Simulation summary

formula, space group, case, theory, remark, volume [Å³/atom], experiment
MoTaS2Se2, "P-6m2, No. 187", -, PBE+D3(BJ), -, 19, -
Zr2MoN3, P-3m1, -2.4% uniaxial strain along [0001], PBEsol, -, 11, -
B2 AuLu, "Pm-3m, No. 221", +3% (001) biaxial strain, PBEsol, -, 22, unstrained AuLu (Pm-3m): volume = 21.35 Å³/atom (diffraction)
ZrSnSe4, I-4, -, MACE-MPA-0 (machine-learned potential), doubtful: it relaxed to a cell whose proportions differ from the given one's by over 8%, 40, -
A15 IrCr3, -, -, PET-OMAD-S (machine-learned potential), -, 12, volume = 12.71 Å³/atom (diffraction)
shandite Pb2Ni3S2, -, -, optB88-vdW, -, 18, volume = 17.51 Å³/atom (diffraction)
RuSn2, P42/mnm, -, PBEsol, -, 23, RuSn2 (I4/mcm): volume = 19.37 Å³/atom (diffraction)
SiO2 (silica), "I4/mmm, No. 139", P = 9 GPa, rigid-ion Morse (force field), -, 16, SiO2 (P3221) at ambient pressure: volume = 12.56 Å³/atom (diffraction)
ordered CaMg1.75Zn0.25, "Amm2, No. 38", -, MACE-MPA-0 (machine-learned potential), -, 27, -
Hf2SnNbO8, Amm2, -, PBEsol, -, 11, -
ScBi2FeO6, R3, +1% biaxial strain in the (0001) plane, PBE, -, 14, -
HfMnGa2, Cmmm, -, PBEsol, -, 15, -
Hg2LaMg, "Fm-3m, No. 225", under uniaxial strain of -1% in the [110] direction, PBE, -, 26, -
TiN (titanium nitride), -, -, PBE, -, 10, volume = 9.51 Å³/atom (diffraction)
1T''-niobium ditelluride, -, -, r2SCAN+D3(BJ), -, 26, volume = 26.20 Å³/atom (diffraction)
ordered CrSe0.5Te0.5, "Amm2, No. 38", -0.75% (100) biaxial strain, PBEsol, -, 19, -
HgGaS2, P-6m2, -, LDA, -, 24, -
SiC (silicon carbide), "Pmma, No. 51", -, BLYP, -, 11, SiC (R3m): volume = 10.35 Å³/atom (diffraction)
Hf3Zn, Pmm2, -, SevenNet-l3i5 (machine-learned potential), -, 21, -
AlIn2As3, "Imm2, No. 44", -, PBEsol, -, 26, -
rock-salt lithium hydride, -, under uniaxial strain of -1.6% in the [111] direction, PBEsol, -, 8, unstrained LiH (Fm-3m): volume = 8.16 Å³/atom (diffraction)
MoCrTi4N6, "C2/m, No. 12", under uniaxial strain of +3.6% in the [100] direction, CHGNet 0.3.0 (machine-learned potential), -, 10, -
Zn5MgS6, "P3m1, No. 156", -, PBEsol+U, -, 19, -
SnPdAuIn, "F-43m, No. 216", -, PET-OMat-S (machine-learned potential), -, 21, -
Ni (nickel), -, -, r2SCAN, -, 11, volume = 10.94 Å³/atom (diffraction)
NbSi2C3, "I-4m2, No. 119", under uniaxial strain of -3% in the [001] direction, PET-OMat-S (machine-learned potential), -, 12, -
MoNbSe4, "P-6m2, No. 187", -2.4% (0001) biaxial strain, rev-vdW-DF2, -, 20, -
Sn2AsF, "Pmn2_1, No. 31", P = 0.5 GPa, rev-vdW-DF2, -, 25, -
TiMo, Pm-3m, -, LDA, -, 15, -
W3NbSe8, "Imm2, No. 44", +1% (010) biaxial strain, PBE+D3(BJ), -, 20, -
AlGa2AsSb2, "P3m1, No. 156", +1% (0001) biaxial strain, WC, -, 27, -
half-Heusler FeTaSb, -, -, PET-OMat-S (machine-learned potential), -, 18, -